Calculated properties

Experiment gives KHF2 (I4/mcm) a formation enthalpy of -219.98 kcal/mol (298 K). At the r2SCAN+rVV10 level, cubic KHF2 (Pa-3) shows a formation energy of -2.4 eV/atom.
At the DFT (r2SCAN) level, tetragonal RbNdTi2O6 (P4/mmm) shows a formation energy of -3.3 eV/atom.
At the r2SCAN+rVV10 level, triclinic Li3AlTe3 (P1) shows a formation energy of -0.9 eV/atom.
Measurements on NdCuO2 (R-3m) find an optical gap of 3.14 eV (powder). According to RPBE, delafossite-type NdCuO2 (compare: mixture) (remark: 4f levels left out) has an Eg (RPBE) of 2.44 eV.